{"formula": "TiO2", "sg": "I41/a", "case": "on the lattice of NbO2", "experimental value": "unstrained TiO2 (anatase, I41/amd): electron mass 1 m_e (single crystal)", "xc": "WC", "effective mass of electrons [m_e]": 1.24}
{"formula": "monoclinic TiZr2S5Se", "sg": "Cm", "case": "-0.75% biaxial strain in the (001) plane", "xc": "PET-OMAD-S+D3(BJ) (machine-learned potential)", "E(ε) − E(0) [meV atom⁻¹]": 0.648, "direction-averaged in-plane stress σ_ip (positive for tension) [GPa]": -0.727}
{"formula": "triclinic C8H10BrNO", "sg": "P-1", "xc": "evGW@r²SCAN", "theoretical smallest valence-to-conduction band gap at the same k-point [eV]": 6.332}
{"formula": "rhombohedral NiZn2Cu4", "sg": "R3m", "case": "on the lattice of NiAg2Cu4", "xc": "PBEsol", "theoretical band gap E_g [eV]": 0.0}
{"formula": "rhombohedral MnZrO3", "sg": "R3c", "case": "+1.5% biaxial strain in the (0001) plane", "xc": "rigid-ion Morse (force field)", "cell volume per atom [Å³ per atom]": 13}
{"formula": "orthorhombic Zn6Se4TeS", "sg": "C222", "xc": "TPSSh", "theoretical smallest valence-to-conduction band gap at the same k-point [eV]": 2.076}
{"formula": "C6H4ClNO", "sg": "P21", "xc": "r²SCAN+D4", "harmonic average of the effective mass of holes over crystal directions [m_e]": 3.266}
{"formula": "orthorhombic CaFeGe2", "sg": "Cmcm", "xc": "r2SCAN", "total magnetic moment per atom [Bohr magnetons per atom]": 0.0}
{"formula": "orthorhombic TiCoSi", "sg": "Pnma", "case": "-1.6% biaxial strain in the (001) plane", "experimental value": "TiCoSi (Pnma): a = 6.1 Å (powder, Guinier X-ray diffraction, on the paper's own axes)", "xc": "r2SCAN", "length of lattice vector a [Å]": 6.002, "lattice constant b [Å]": 3.634, "cell length c [Å]": 6.912, "ρ [g/cm^3]": 5.943, "nearest-neighbor distance averaged over all atoms [Å]": 2.362, "minimum distance from Co to its nearest neighbors [Å]": 2.255}
{"formula": "La2Cu2PbSn", "sg": "P-6m2", "case": "-0.8% biaxial strain in the (0001) plane", "xc": "PBEsol", "cell volume per atom [Å³ per atom]": 24}
{"formula": "hexagonal Zr5Ta", "sg": "P-62m", "xc": "PBEsol", "average DOS within approximately ±0.2 eV of the Fermi level [states/eV per atom]": 1.345}
{"formula": "rhombohedral MnNi6", "sg": "R-3m", "xc": "PBEsol", "total magnetic moment per atom [Bohr magnetons per atom]": 0.4}
{"formula": "monoclinic InPd4BiSb2", "sg": "Cm", "case": "Imm2 order", "xc": "LDA", "average DOS within approximately ±0.4 eV of the Fermi level [states/eV per atom]": 0.472}
{"formula": "triclinic C7H7N5O2S", "sg": "P-1", "case": "at 6 GPa", "xc": "r2SCAN", "theoretical smallest valence-to-conduction band gap at the same k-point [eV]": 3.596}
{"formula": "trigonal Pb3Zn3Se5Te", "sg": "P3m1", "xc": "HSEsol", "theoretical smallest valence-to-conduction band gap at the same k-point [eV]": 1.332}
{"formula": "tetragonal Zr4GaB", "sg": "P4/mcc", "case": "at 5 GPa", "xc": "optPBE-vdW", "average DOS within approximately ±0.4 eV of the Fermi level [states/eV per atom]": 1.047}
{"formula": "HgZn3Se3Te", "sg": "R3m", "xc": "Stillinger-Weber (force field)", "remark": "without LO-TO splitting", "top zone-centre optical mode [cm⁻¹]": 321}
{"formula": "orthorhombic SrPb2Te2Se", "sg": "Immm", "xc": "AK13", "harmonic average of the effective mass of holes over crystal directions [m_e]": 0.252}
{"formula": "monoclinic palladium diselenide", "sg": "C2/m", "experimental value": "PdSe2 (Pbca): volume 21.20 Å³/atom (diffraction)", "xc": "HSE06", "cell volume per atom [Å³ per atom]": 20}
{"formula": "monoclinic Co4CuPt3", "sg": "Cm", "xc": "MS-B86bl", "average DOS within approximately ±0.2 eV of the Fermi level [states/eV per atom]": 0.631, "spin polarization P close to the Fermi level [%]": -52.21, "largest atomic spin magnetic moment [μB]": 2.014}
{"formula": "GaB4AsSb4", "sg": "Cm", "xc": "r2SCAN", "cell volume per atom [Å³ per atom]": 19}
{"formula": "FeTa2TeS5", "sg": "Cm", "xc": "r²SCAN+rVV10", "Ta-site bond length averaged over the 7 nearest neighbours [Å]": 2.551}
{"formula": "cubic ZrPdAgTl", "sg": "F-43m", "xc": "r2SCAN", "theoretical band gap E_g [eV]": 0.0}
{"formula": "trigonal Nb4IrRhAl6", "sg": "P-3m1", "xc": "PBEsol+DMFT", "long-time d-shell moment in the paramagnet (maximum over sites) [μB]": 0.134, "maximum equal-time d-shell moment [μB]": 1.748, "mass enhancement m*/m": 1.089}
{"formula": "cubic YMg2La", "sg": "Fm-3m", "xc": "BLYP+U+SOC", "average DOS within approximately ±0.2 eV of the Fermi level [states/eV per atom]": 1.098}
{"formula": "monoclinic magnesium orthostannate", "sg": "C2/m", "case": "+0.75% uniaxial strain along [100]", "xc": "LDA", "harmonic average of the effective mass of holes over crystal directions [m_e]": 2.401}
{"formula": "orthorhombic BaNiO2", "sg": "Cmcm", "experimental value": "a = 5.735, b = 9.19, c = 4.755 Å (diffraction, on the paper's own axes)", "xc": "HSE06", "length of lattice vector a [Å]": 5.753, "lattice constant b [Å]": 9.138, "cell length c [Å]": 4.788, "ρ [g/cm^3]": 6.016, "nearest-neighbor distance averaged over all atoms [Å]": 2.078, "minimum distance from Ni to its nearest neighbors [Å]": 1.878}
{"formula": "tetragonal V3Fe4", "sg": "I4/mmm", "case": "+2% biaxial strain in the (001) plane", "xc": "PBEsol+DMFT", "theoretical band gap E_g [eV]": 0.0}
{"formula": "wurtzite ZnSe", "sg": "P63mc", "case": "+1.5% uniaxial strain along [11-20]", "experimental value": "unstrained ZnSe (zincblende, F-43m): hole mass 0.6 m_e (300 K)", "xc": "r2SCAN", "harmonic average of the effective mass of holes over crystal directions [m_e]": 0.357, "E(ε) − E(0) [meV atom⁻¹]": 1.249, "uniaxial stress (tension positive) [GPa]": 1.166}
{"formula": "double perovskite Ca2CoTeO6", "case": "spins alternating (001) planes", "xc": "N12", "remark": "doubtful: it includes the strain energy of another functional's geometry", "energy relative to the ferromagnetically initialized state [meV per Co atom]": -4.08}
{"formula": "tetragonal Yb2NiPdSb2", "sg": "P-4m2", "case": "on the lattice of Yb2PdPtSb2", "xc": "PBEsol", "remark": "doubtful: the cells may be in different spin or electronic states, so their differences needn't come from the stated change", "incompressibility [GPa]": 65}
{"formula": "cubic CrCu2Pd", "sg": "Fm-3m", "xc": "PET-OMat-S (machine-learned potential)", "remark": "not the ground state", "formation enthalpy [eV per atom]": 0.1}